Co4SiGe3 in R3 was studied in vdW-DF-cx (remark: doubtful: it includes the strain energy of another functional's geometry), where its formation energy per atom equals -0.31 eV per atom. CdIn2 in Fm-3m was studied in PBE, where its free-carrier plasma energy averaged over all directions equals 7.274 eV, its (ρλ)_avg over directions equals 11.02 10⁻¹⁶ Ω m², its νH equals 0.427, its vL (polycrystal) equals 2.400 km s⁻¹, its transverse sound velocity vt of the polycrystalline aggregate equals 0.854 km s⁻¹ and its θD from the mean sound velocity equals 94.42 K. Within LDA, FeV2O6 in C2/m, no. 12 is found to have a calculated bandgap energy of 0.00 eV. Within r²SCAN, PtNi2RuAl2 in P4mm is found to have a calculated bandgap energy of 0.00 eV. Ge2Si in Fm-3m was studied in PET-OMat-S (machine-learned potential), where its cell volume per atom equals 19.4 A^3/atom. GaAlNP in R3m, no. 160 was studied in WC, where its formation energy per atom equals -0.48 eV per atom. Within PBEsol, Ga4PBi2Sb in I-42m, no. 121 (+3% uniaxial strain parallel to [001]) is found to have a ⟨ε⊥⟩ of -0.926 %. Within rVV10, TiSi2C3 in P3m1, no. 156 is found to have a density of electronic states g(E) within roughly 0.2 eV on either side of the Fermi level of 0.392 states/eV per atom. InS in P63/mmc (started as NiAs type) was studied in PET-OMAD-S (machine-learned potential) (remark: doubtful: it includes the strain energy of another functional's geometry), where its formation energy per atom equals -0.41 eV per atom. When InS (Pnnm) is measured, the formation enthalpy is -133.9 kJ/mol (298 K). SrPbZr2O6 in Pmm2, no. 25 (biaxially strained by +0.8% in the (010) plane) was studied in PBEsol (remark: doubtful), where its harmonic average of the effective mass of holes over crystal directions equals 1.883 mₑ. A two-dimensional crystal of PtSe2 (strained -1.5% along both in-plane axes) was studied in PBE (remark: without LO-TO splitting), where its highest Γ-point phonon frequency equals 230 cm^-1. Within PBEsol, Li2TaSbO6 in R3, no. 146 is found to have a θD from the mean sound velocity of 601.1 K. Within EAM (force field), NiPt in Pm-3m, no. 221 (remark: doubtful: the cell is unstable against strain in DFT) is found to have a VRH shear modulus G of 36.76 GPa, a polycrystalline Young's modulus (Hill) of 104.1 GPa, an elastic stiffness coefficient c11 of 215.8 GPa, an elastic stiffness coefficient c12 of 202.6 GPa and an elastic stiffness coefficient c44 of 93.23 GPa. K2SnGeCl6 in Pm, no. 6 was studied in SevenNet-0 (machine-learned potential), where its formation energy per atom equals -1.46 eV per atom. Within LAK, β′-AgZn is found to have a cell volume per atom of 16.9 A^3/atom. Experimentally, it has a volume of 15.72 Å³/atom (diffraction). Within PBEsol, AlN in Fm-3m (-1% biaxial strain in the (001) plane) is found to have a calculated bandgap energy of 4.48 eV. In the lab, unstrained AlN (hexagonal) shows a band gap of 6.2 eV (300 K, direct).